Formula; Space group; Theory; MLIP-relaxed volume (no DFT relaxation) [Å^3/atom]; Formation energy from a machine-learning potential on its own relaxed structure without DFT relaxation [eV/atom]; MLIP energy above competing phases (MLIP-relaxed structure, no DFT relaxation) [meV atom⁻¹]; experiment
trigonal Ba3F4Sb; P-3m1, No. 164; a learned potential, on a structure that the potential relaxed and DFT didn't; 24.56; -3.268; 178; -
orthorhombic AlSnY; Cmcm, No. 63; a learned potential, on a structure that the potential relaxed and DFT didn't; 23.14; -0.588; 49; -
monoclinic GeIr2S3; Pc, No. 7; a learned potential, on a structure that the potential relaxed and DFT didn't; 15.50; -0.504; 21; -
hexagonal AlC2CaNb2; P63/mmc, No. 194; a learned potential, on a structure that the potential relaxed and DFT didn't; 15.04; -0.259; 301; -
monoclinic F2O3ScTa; Pm, No. 6; a learned potential, on a structure that the potential relaxed and DFT didn't; 12.90; -3.609; 58; -
orthorhombic Bi3LaS6; Pmn21, No. 31; a learned potential, on a structure that the potential relaxed and DFT didn't; 24.78; -0.851; 12; -
hexagonal ordered Ba0.5Ca0.5Pt; P-6m2, No. 187; a learned potential, on a structure that the potential relaxed and DFT didn't; 26.94; -0.675; 92; -
orthorhombic BBe3Ni; Cmcm, No. 63; a learned potential, on a structure that the potential relaxed and DFT didn't; 7.66; -0.062; 187; -
hexagonal La3Sb3Te2Zr; P63/mcm, No. 193; a learned potential, on a structure that the potential relaxed and DFT didn't; 28.31; -1.350; 90; -
triclinic B3HgLiO6; P-1, No. 2; a learned potential, on a structure that the potential relaxed and DFT didn't; 12.60; -2.248; 68; -
monoclinic Cl2K5Sb3Zn3; Cm, No. 8; a learned potential, on a structure that the potential relaxed and DFT didn't; 35.60; -0.935; 96; -
orthorhombic CaF11Lu2Rb3; Immm, No. 71; a learned potential, on a structure that the potential relaxed and DFT didn't; 19.18; -3.874; 40; -
orthorhombic Be3Nb2; Fdd2, No. 43; a learned potential, on a structure that the potential relaxed and DFT didn't; 12.09; -0.179; 17; -
tetragonal Bi2CsPd2; I4/mmm, No. 139; a learned potential, on a structure that the potential relaxed and DFT didn't; 29.19; -0.300; 84; -
monoclinic O13S4Sr; C2/c, No. 15; a learned potential, on a structure that the potential relaxed and DFT didn't; 14.33; -1.680; 23; -
Si4CN4; I-4; a learned potential, on a structure that the potential relaxed and DFT didn't; 10.35; -0.946; 107; -
tetragonal InLa4Li; P4/mmm, No. 123; a learned potential, on a structure that the potential relaxed and DFT didn't; 31.01; -0.177; 59; -
tetragonal ordered In0.5Ga0.5; P4/mmm, No. 123; a learned potential, on a structure that the potential relaxed and DFT didn't; 21.91; 0.035; 35; -
cubic InPt2Tm; Fm-3m, No. 225; a learned potential, on a structure that the potential relaxed and DFT didn't; 18.42; -0.954; 46; -
PbO; I41/a; a learned potential, on a structure that the potential relaxed and DFT didn't; 21.65; -1.064; 68; "PbO (P4/nmm): volume 19.65 Å³/atom (30 K, diffraction); PbO (litharge, P4/nmm): formation enthalpy -51.5 kcal/mol, or -1.12 eV/atom (298 K)"
orthorhombic AlAuTe2; Pna21, No. 33; a learned potential, on a structure that the potential relaxed and DFT didn't; 28.92; -0.311; 51; -
cubic Cd2PtZn; Fm-3m, No. 225; a learned potential, on a structure that the potential relaxed and DFT didn't; 16.91; -0.192; 150; -
HfOsSi; Pnma; a learned potential, on a structure that the potential relaxed and DFT didn't; 15.75; -0.863; 9; -
monoclinic BKSe2; C2/c, No. 15; a learned potential, on a structure that the potential relaxed and DFT didn't; 24.48; -0.739; 29; -